Computed values

| Compound | Symmetry | System | Method | Remark | Calculated E_gap [eV] | measured |
|---|---|---|---|---|---|---|
| GeSi7C8 | R3m | +1.6% biaxial strain in the (0001) plane | r2SCAN+rVV10 | - | 1.77 | - |
| Na₃AsSe₃ | P2₁3, cubic | (001) plane strained biaxially by -1.2% | LDA | doubtful: the k-points may have missed a band edge, or a crossing of bands | 1.93 | - |
| zinc-blende Si₀.₅Ge₀.₅ | F-43m, cubic | (110) plane strained biaxially by +1.2% | GW (G0W0 from PBE) | - | 0.95 | Si0.5Ge0.5 (alloy, amorphous): optical gap = 1.43 eV (film, hydrogenated a-Si,Ge:H, about 50 at.% Ge, magnetron sputtered, Tauc plot) |
| MoWN2 | P-6m2 | P-6m2 order with 25% unlike pairs | r²SCAN | - | 0.00 | - |
| MnGeO₃ ilmenite | - | at 15 GPa | LAK | - | 2.54 | - |
| Sr₆SiGeO₂ | Pmma, orthorhombic | - | PBE | - | 0.24 | - |
| Cs₂Cu₂TiSe₄ | P4₂/mcm, tetragonal | at 2 GPa | r2SCANh | - | 2.14 | - |
| Ir₂PtPdSi₄ | Pm, monoclinic | (001) plane strained biaxially by +1.6% | optB86b-vdW | - | 0.00 | - |
| MgZn2O3 | Imm2 | - | PBEsol | - | 1.40 | MgZn2O3 (alloy, P63mc): band gap = 3.99 eV (film, optical transmission) |
| Zr₃GeO₈ | P4/mmm, tetragonal | at 4.5 GPa | PBE+rVV10L | - | 0.33 | - |
| WHfS₄ | P-6m2, hexagonal | - | rev-vdW-DF2 | - | 0.00 | - |
| BAl₃PSbAs₂ | Amm2, orthorhombic | - | HSE06@PBE | - | 1.58 | - |
| MnFe2 | Fmmm | - | PBEsol | - | 0.00 | - |
| MoSeTe | R3m, rhombohedral | (0001) plane strained biaxially by +2% | GW (G0W0 from PBE) | - | 0.73 | - |
| BiTaO₄ | Cmmm, orthorhombic | - | PBE | - | 1.89 | BiTaO4 (phase not stated): band gap = 2.7 eV |
| NiAs-type MoN | P6₃/mmc, hexagonal | at 10 GPa | optB88-vdW | - | 0.00 | MoN (P63mc) at ambient pressure: band gap = 0 eV (a metal, no gap) |
| Cs₂SnI₆ | Fm-3m, cubic | +2% strain along [001], no Poisson relaxation | HSE06 | - | 1.00 | - |
| LiZnP | F-43m | - | GW (G0W0 from PBE) | - | 1.79 | band gap = 2.04 eV (half-Heusler) |
| SnSi4C2Ge3 | Cm | +1% uniaxial strain along [001] | MS2 | - | 0.00 | - |
| SnI₂ | - | 2D form | LDA | - | 1.92 | - |
| ZrNb₂MoN₄ | Cm, monoclinic | - | PBEsol | - | 0.00 | - |
| WSeTe | P-6m2, hexagonal | (0001) plane strained biaxially by +1% | rev-vdW-DF2 | doubtful: the gap is so narrow that the bands may be crossed or inverted | 0.04 | - |
| GaAlAsSb | R3m, rhombohedral | - | LDA+SOC | doubtful: the gap is so narrow that the bands may be crossed or inverted | 0.07 | - |
| zinc-blende BP | F-43m, cubic | - | PBE0@PBE | - | 2.59 | band gap = 2.0 eV (298 K) |